Computed values

Q: What does DFT (LDA) give for lithium niobate-type ZnGeO₃ ((112̄0) in-plane biaxial strain of -2.4%)?
A: The median energy of the optical transitions is 9.528 eV, the energy relative to the unstrained cell is 14.76 meV/atom and the mean in-plane stress, positive in tension is -10.48 GPa.

Task: estimate the rev-vdW-DF2 result for ordered Hf₀.₅Ti₀.₅S₁.₅Se₀.₅ (#6).
Answer: density of states within about 0.2 eV of the Fermi level 0.091 states/eV per atom

Task: estimate the DFT-PBEsol result for Cd3ZnS2Te2 (Pmm2).
Answer: bulk modulus 53 GPa

Q: What does EAM (force field) give for FeNiCu₂ (#99)?
A: The elastic constant C44 is 83.77 GPa, the Poisson's ratio (Hill average) is 0.333, the longitudinal speed of sound in a polycrystal is 4.897 km/s, the transverse speed of sound in a polycrystal is 2.448 km/s and the elastic Debye temperature is 360.9 K.

Task: estimate the optPBE-vdW result for ScCo₂Ga₄ (#166).
Answer: theoretical band gap 0.0 eV

Q: What does DFT-PBEsol give for InAl₃NSb₃ (#25)?
A: The lowest optical phonon at the zone centre (negative if imaginary) is 23.90 cm⁻¹.

Q: What does DFT-PBEsol give for HfTa₅Si₄ (#83)?
A: The energy of formation is -0.7 eV/atom.

Q: What does DFT-PBEsol give for alpha-Y2Si2O7 (P-1) (+0.5% uniaxial strain along [001])?
A: The volume is 12 Å³/atom.
As measured, unstrained Y2Si2O7 (P-1) has a volume of 11.89 Å³/atom (diffraction).

Task: estimate the DFT-PBEsol result for CaIrAl₄Si₂ (#123) (applied [100]–[001] shear of +1.2%).
Answer: density of states within about 0.2 eV of the Fermi level 0.201 states/eV per atom, energy relative to the unstrained cell 0.469 meV/atom and shear stress 0.697 GPa

Q: What does DFT-PBEsol give for AgTlSiSe₄ (#82)?
A: The elastic constant C13 is 24.53 GPa, the elastic constant C33 is 43.92 GPa, the elastic constant C44 is 20.94 GPa, the Poisson's ratio (Hill average) is 0.277, the longitudinal speed of sound in a polycrystal is 3.030 km/s and the transverse speed of sound in a polycrystal is 1.683 km/s.

Task: estimate the PBEsol+SOC result for Ru₂FeAl (#225) ((110) in-plane biaxial strain of -1.6%) (remark: not the ground state).
Answer: net moment 0.7 μB/atom

Task: estimate the HSE06+D3(BJ) result for DyIBr (#11) (at the lattice parameters of LaIBr) (remark: doubtful).
Answer: theoretical band gap 0.8 eV